{"compound": "SnSi7", "space_group": "Pmm2", "system": "at 1.5 GPa", "method": "HSE12", "calculated band gap [eV]": 1.00}
{"compound": "Sr2PtSe", "space_group": "R-3m, rhombohedral", "method": "DD-RSH-CAM", "calculated band gap [eV]": 1.96}
{"compound": "Sr4CdSnP2As2", "space_group": "Pm, monoclinic", "method": "HSE06", "calculated band gap [eV]": 1.17}
{"compound": "Ba3Ca3Bi2SbH3", "space_group": "R32, rhombohedral", "system": "at 8 GPa", "method": "LDA", "calculated band gap [eV]": 0.27}
{"compound": "ordered GaAs0.75Sb0.25", "space_group": "Amm2, orthorhombic", "system": "same cell size and shape as In4As3Sb", "method": "HSE06", "calculated band gap [eV]": 0.00, "lab value": "GaAs0.75Sb0.25 (alloy, F-43m): band gap = 1.08 eV (film, 300 K, photoemission)"}
{"compound": "Sr3CuAg2As3", "space_group": "R32, rhombohedral", "system": "at 2 GPa", "method": "TM", "calculated band gap [eV]": 0.00}
{"compound": "LaScO3", "space_group": "R-3, rhombohedral", "method": "r2SCAN", "calculated band gap [eV]": 4.47, "lab value": "LaScO3 (Pnma): band gap = 6.0 eV (onset of optical conductivity)"}
{"compound": "AgAl2S3I", "space_group": "Cm, monoclinic", "method": "HSE06", "calculated band gap [eV]": 2.89}
{"compound": "BN", "space_group": "Fmm2", "system": "at 0.5 GPa", "method": "PBE0", "calculated band gap [eV]": 5.34, "lab value": "BN (hexagonal, P63/mmc) at ambient pressure: band gap = 6.4 eV (approximate)"}
{"compound": "ZrTiNbAu", "space_group": "Cmm2, orthorhombic", "method": "r2SCAN", "calculated band gap [eV]": 0.00}
{"compound": "CaCdSi", "space_group": "F-43m, cubic", "system": "same cell size and shape as CaMgSi", "method": "HSE06", "calculated band gap [eV]": 1.02}
{"compound": "ZrPt3S4Se4", "space_group": "P3m1, trigonal", "method": "HSE06+D3(BJ)", "calculated band gap [eV]": 0.76}
{"compound": "BaLaCuO4", "space_group": "I4mm, tetragonal", "system": "(001) biaxial strain, ε∥ = +3%, ε⊥ = 0", "method": "PBEsol", "calculated band gap [eV]": 0.00}
{"compound": "zincblende MgS", "method": "HSEsol", "calculated band gap [eV]": 4.40}
{"compound": "LiCo2P2", "space_group": "I4/mmm", "method": "HSE06", "calculated band gap [eV]": 0.00}
{"compound": "Cu2In", "space_group": "Cmcm, orthorhombic", "method": "PBEsol+D3", "calculated band gap [eV]": 0.00}
{"compound": "ordered Ga0.8Al0.2Sb", "space_group": "Imm2, orthorhombic", "method": "r²SCAN0", "calculated band gap [eV]": 1.88, "lab value": "Ga0.8Al0.2Sb (alloy, F-43m): band gap = 0.94 eV (300 K, cast ingot, p-type 8.6e17 to 2.8e18 cm-3, optical)"}
{"compound": "Nb2MoPd", "space_group": "P4/mmm, tetragonal", "method": "rev-vdW-DF2", "calculated band gap [eV]": 0.00}
{"compound": "Nb2PtAl3", "space_group": "P63/mmc", "method": "LDA", "calculated band gap [eV]": 0.00}
{"compound": "ordered TlI0.75Cl0.25", "space_group": "Cm, monoclinic", "method": "HSE06", "calculated band gap [eV]": 2.54}
{"compound": "RhSbSe", "space_group": "P2_13, cubic", "method": "HSE06", "calculated band gap [eV]": 1.21}
{"compound": "Nb3WSn2", "space_group": "Amm2, orthorhombic", "method": "LAK", "calculated band gap [eV]": 0.00}
{"compound": "K3F2Cl", "space_group": "Immm, orthorhombic", "method": "DSH", "calculated band gap [eV]": 9.59}
{"compound": "Ge2N2O", "space_group": "Cmc2_1, orthorhombic", "system": "+1.6% equibiaxial strain in (001)", "method": "LDA", "calculated band gap [eV]": 2.66}
{"compound": "HgSiF6", "space_group": "R-3", "method": "HSE06", "calculated band gap [eV]": 5.25}
{"compound": "Hf2Sn", "space_group": "I4/mmm, tetragonal", "method": "HSE06", "calculated band gap [eV]": 0.00}
{"compound": "NbTiMo2", "space_group": "F-43m, cubic", "method": "HSE06", "calculated band gap [eV]": 0.00}
{"compound": "Mg4CdZnO6", "space_group": "P-3m1", "method": "B1WC", "calculated band gap [eV]": 3.67}
{"compound": "CuAgIn2S4", "space_group": "I-4, tetragonal", "method": "B1WC", "calculated band gap [eV]": 1.13}
{"compound": "Al2BiPTe4", "space_group": "P2/m", "method": "LDA", "calculated band gap [eV]": 0.00}
{"compound": "ordered CoPSe0.25S0.75", "space_group": "R3, rhombohedral", "system": "+1.2% equibiaxial strain in (10-10)", "method": "HSE06", "calculated band gap [eV]": 1.87}
{"compound": "GaAl5P3As3", "space_group": "Pmm2, orthorhombic", "system": "same cell size and shape as GaAl5P3Sb3", "method": "PBEsol", "calculated band gap [eV]": 1.08}